DFT results

Crystal; Space group; measured; Method; Formation energy [eV/atom]
SrSiN2; P21/c; -; DFT-r2SCAN; -1.39
VCu3Si8P12; P1; -; DFT-r2SCAN; -0.24
FeW7Ta24; Fm-3m; -; DFT-r2SCAN; -0.02
TaSc16Bi15S48; R3; -; DFT-r2SCAN; -1.28
Ta15NiZn8N32; C2; -; DFT-r2SCAN; -0.88
Mg6Li7; R-3m; -; DFT-r2SCAN; -0.01
CsCl-type AlIr; -; formation enthalpy = -0.9613 eV/atom (powder, direct synthesis calorimetry); DFT-r2SCAN; -1.04
Nb3ZrC4; R-3m; -; r2SCAN+rVV10; -0.77